Simulation summary

As measured, unstrained Sr3V2O8 (R-3m) has a = 5.619, c = 20.105 Å (powder, 295 K, combined X-ray and neutron Rietveld refinement). With r²SCAN, we obtain for palmierite-type strontium orthovanadate (+0.75% axial strain in the [1-100] direction) a lattice parameter along the a axis of 5.647 angstrom, a c-axis lattice parameter of 20.13 angstrom, a density ρ of 4.437 g/cm3, a mean nearest-neighbour distance of 1.888 angstrom, a shortest O–neighbor distance in the first coordination shell of 1.697 angstrom and a first-shell O bond distance (max.) of 1.720 angstrom.
With LC-ωPBE, we obtain for Cd3PbS4 (Pm) a theoretical smallest direct gap of 7.181 eV.
With GGA-PBEsol, we obtain for GaCr2 (I4/mcm) an optical reflectance for 589 nm light of 61.12 %, a refractive index at a wavelength of 193 nm of 2.155 and a k at 193 nm of 2.239.
With HSE06, we obtain for Al8As3Sb5 (R3m) (R3m ordering, 25% unlike pairs) a theoretical smallest direct gap of 1.270 eV.
With WC, we obtain for ScPt2Cd (P4/mmm) an electronic density of states near the Fermi level (within about 0.2 eV) of 0.522 states/eV per atom and a mean magnitude of the group velocity on the Fermi surface of 4.600 10⁵ m/s.
With GGA-PBEsol, we obtain for Fe5Co2Sn (I4/mmm) an atomic volume of 12.0 Å^3/atom.
With r²SCAN, we obtain for Co5V4Sb5 (I-4) ((100) plane strained biaxially by +1%) an atomic volume of 16.9 Å^3/atom.
Calculations on La4AgZn2Al (C2/m) (C2/m order) with PET-OMAD-S (machine-learned potential) (remark: doubtful: it relaxed to a cell whose proportions differ from the given one's by over 8%) yield an atomic volume of 25.5 Å^3/atom.